First-principles data

rock salt niobium carbide (#225) (+0.8% biaxial strain parallel to (111)) was studied in PET-OMat-S (machine-learned potential), where its lowest optical phonon frequency at Γ (imaginary shown as negative) equals 468.5 1/cm.
MoTaN₂ (#187) was studied in LDA, where its D(E) averaged from about 0.2 eV below to about 0.2 eV above E_F equals 0.425 states/eV per atom and its mean carrier speed at the Fermi energy equals 5.076 10⁵ m/s.
Experimentally, unstrained BP (F-43m) has a density of 2.89 g/cm³. Experimentally, unstrained BP (zincblende, F-43m) has a = 4.538 Å (298 K). zinc-blende BP (F-43m) (-1% uniaxial strain along [111]) was studied in PBEsol, where its length of lattice vector a equals 4.508 angstrom, its theoretical density equals 3.029 g/cm3, its ⟨d_NN⟩ equals 1.943 angstrom, its minimum distance from P to its nearest neighbors equals 1.943 angstrom, its maximum distance from P to its first-shell neighbors equals 1.955 angstrom and its mean lateral strain ε_lat equals 0.099 %.
Within SevenNet-l3i5 (machine-learned potential), rhombohedral germanium telluride (-1% axial strain in the [11̄00] direction) is found to have an E_strain of 0.465 meV per atom and a uniaxial stress (tension positive) of -0.519 GPa.
Within r2SCAN, CdTi₃C (#221) is found to have a lowest optical phonon frequency at Γ (imaginary shown as negative) of 162.5 1/cm, an electron-phonon coupling constant λ of 0.295 and an electronic mean free path at T = 300 K of 4.427 nm.
As measured, MgH2 (P42/mnm) has a = 4.517, c = 3.021 Å (diffraction) and a density of 1.42 g/cm³ (β, rutile type, calculated from unit cell). alpha-magnesium hydride (#136) was studied in PBEsol, where its length of lattice vector a equals 4.469 angstrom, its c-axis length equals 3.005 angstrom, its theoretical density equals 1.456 g/cm3, its ⟨d_NN⟩ equals 1.925 angstrom and its mean bond length at the H site for 3-fold coordination equals 1.938 angstrom.
When ZrC (Fm-3m) is measured, the C44 is 159.3 GPa (cubic, single crystal, 298 K), the Poisson's ratio is 0.196, the longitudinal speed of sound is 8.24 km/s (298 K) and the Debye temperature is 617 K (NaCl type, 298 K, diffraction, X-ray Debye-Waller factors). rock salt zirconium carbide was studied in PBEsol, where its elastic constant C44 equals 157.0 GPa, its Poisson's ratio ν_H in the Hill approximation equals 0.207, its longitudinal wave velocity of the polycrystalline aggregate equals 8.316 km s⁻¹, its polycrystalline shear wave velocity equals 5.052 km s⁻¹ and its Debye temperature Θ_D from the average sound velocity equals 712.0 K.
NbTaC (#156) was studied in BLYP+SOC, where its average volume per atom equals 14.6 Å³ per atom.
Experiment gives unstrained Li3Sb (β, Fm-3m) a band gap of 1.25 eV. Within PBEsol+D3, Li3Sb (Fm-3m) (+1.8% shear strain between [001] and [110]) is found to have a theoretical bandgap energy of 0.57 eV.
Within PET-OMAD-S (machine-learned potential), tetragonal hafnium dihydride is found to have an elastic constant C44 of 37.90 GPa, a highest phonon frequency at q = 0 for the cell used in the calculation of 1359 1/cm, a Poisson's ratio ν_H in the Hill approximation of 0.407, a longitudinal wave velocity of the polycrystalline aggregate of 4.076 km s⁻¹, a polycrystalline shear wave velocity of 1.615 km s⁻¹ and a Debye temperature Θ_D from the average sound velocity of 267.2 K.
MoTa₂B₆ (#166) was studied in PBE, where its D(E) averaged from about 0.4 eV below to about 0.4 eV above E_F equals 0.393 states/eV per atom.
Within PBEsol, AlRhRuTa (#99) is found to have a Debye temperature Θ_D from the average sound velocity of 387.4 K.